Computed values

* La2MnZnAs2S2 (space group P-4m2), +0.5% biaxial strain in the (100) plane: PBEsol unit-cell parameter c 8.985 Å, density 5.747 g cm⁻³, average nearest-neighbor distance ⟨dNN⟩ 2.657 Å, shortest La–neighbor distance in the first coordination shell 2.741 Å, longest La–X distance (X = first-shell neighbor) 2.743 Å, (100) out-of-plane strain -0.486 %
* TlSe-type InTe, -1.6% biaxial strain in the (100) plane: r2SCAN unit-cell parameter c 7.093 Å, density 6.157 g cm⁻³, average nearest-neighbor distance ⟨dNN⟩ 3.004 Å, shortest Te–neighbor distance in the first coordination shell 2.823 Å, longest Te–X distance (X = first-shell neighbor) 2.823 Å, (100) out-of-plane strain 1.336 %; vs experiment: unstrained InTe (I4/mcm): a = 8.438, c = 7.141 Å (single crystal, 300 K, single-crystal X-ray diffraction); unstrained InTe (tetragonal, I4/mcm): density 6.29 g/cm³
* NaInHfF6 (space group P312): PBEsol (remark: doubtful) unit-cell parameter c 5.499 Å
* Sc3Cd2In (space group P4/mmm), +2.4% biaxial strain in the (100) plane: r2SCAN unit-cell parameter c 10.87 Å, density 5.863 g cm⁻³, average nearest-neighbor distance ⟨dNN⟩ 3.069 Å, shortest Cd–neighbor distance in the first coordination shell 3.050 Å, longest Cd–X distance (X = first-shell neighbor) 3.082 Å, (100) out-of-plane strain -3.126 %